Simulation summary

Crystal & Symmetry & Case & expt. & Functional & Result \\
\hline
Al2Ga4P5As & Pmm2 & - & - & PET-MAD-S 1.6 (machine-learned potential) & lowest zone-center optical phonon frequency (negative if imaginary) 63.13 cm-1 \\
CaPbZr2O6 & I-42m & - & - & MACE-MPA-0 (machine-learned potential) & lowest zone-center optical phonon frequency (negative if imaginary) -131.8 cm-1 \\
Cu2NI & I-4m2 & - & - & DFT (PBE) & lowest zone-center optical phonon frequency (negative if imaginary) 18.65 cm-1 \\
L10 NiFe & P4/mmm & at 3 GPa & - & DFT (PBEsol) & lowest zone-center optical phonon frequency (negative if imaginary) 217.5 cm-1 \\
wolframite-type WMgO4 & P2/c & +0.8% isotropic strain within the (100) plane & unstrained WMgO4 (P2/c): refractive index 1.988 (at 633 nm, least principal value, prism coupler) & DFT (PBEsol) & lowest zone-center optical phonon frequency (negative if imaginary) 98.48 cm-1; mean high-frequency relative permittivity 4.429; directionally averaged long-wavelength refractive index 2.105 \\
BiAl3AsSb & P3m1 & - & - & DFT (PBEsol) & lowest zone-center optical phonon frequency (negative if imaginary) 35.68 cm-1 \\
1T-TiSe2 & - & +0.8% isotropic strain within the (0001) plane & - & rev-vdW-DF2 & lowest zone-center optical phonon frequency (negative if imaginary) 138.1 cm-1 \\
ordered ZnS0.5Se0.5 & R3m & - & - & PET-OMat-S (machine-learned potential) & lowest zone-center optical phonon frequency (negative if imaginary) 61.41 cm-1 \\
WTeSe & - & two-dimensional (2D) nanosheet & - & DFT (PBEsol) & lowest zone-center optical phonon frequency (negative if imaginary) 81.12 cm-1 \\
4H-SiC & - & starting from P63mc structure 1 & electronic permittivity 6.78 (4-layer polytype, along c, fit to measured refractive indices) & DFT (PBE) & lowest zone-center optical phonon frequency (negative if imaginary) 190.9 cm-1; mean high-frequency relative permittivity 7.125 \\
Al2CoCu & Fm-3m & at the lattice parameters of IrCoAl2 & - & SevenNet-0 (machine-learned potential) & lowest zone-center optical phonon frequency (negative if imaginary) 80.13 cm-1 \\
Pb4Bi2PN & Amm2 & - & - & PET-MAD-S 1.6 (machine-learned potential) & lowest zone-center optical phonon frequency (negative if imaginary) -159.3 cm-1 \\